We ran TPSS on γ′-Fe$_4$C and found that its net moment is 1.65 μB per atom. We ran PBEsol on GeSi$_3$ (space group R3m, no. 160) (ε$_{biax}$ = +1.2% in the (0001) plane) and found that its calculated band gap is 0.39 eV. When TiPtAl2 (space group Fm-3m) is calculated with PET-OMat-S (machine-learned potential), the longitudinal speed of sound in a polycrystal is 4.854 km/s, the transverse speed of sound in a polycrystal is 2.238 km/s and the elastic Debye temperature is 303.1 K. We ran r2SCAN on Na$_3$SbS$_4$ (space group I$\bar{4}$3m, no. 217) and found that its lattice constant a is 7.165 Å, its density is 2.880 g/cm³ and its mean distance to the nearest neighbour is 2.569 Å. Experiment gives it a = 7.191 Å (powder XRD). We ran PBE on NbTaSi$_2$ (space group P4/mmm, no. 123) and found that its density of states within about 0.2 eV of the Fermi level is 0.646 states/eV per atom, its mean Fermi velocity is 5.581 10⁵ m/s, its shear modulus (Hill average) is 64.43 GPa, its Young's modulus (Hill average) is 170.0 GPa, its elastic constant C11 is 241.9 GPa and its elastic constant C12 is 183.2 GPa. We ran PW91 on SiGe (space group Pm, no. 6) (under uniaxial strain of +1.6% in the [010] direction, other dimensions fixed) and found that its calculated smallest direct gap is 0.202 eV. We ran PBEsol on Na2SnSe3 (space group P-1) and found that its calculated band gap is 1.07 eV. We ran EAM (force field) on CoNi$_4$Al$_5$ (space group P4/mmm, no. 123) (uniaxial strain ε = -0.5% along [100]) and found that its volume is 11.4 Å³ per atom.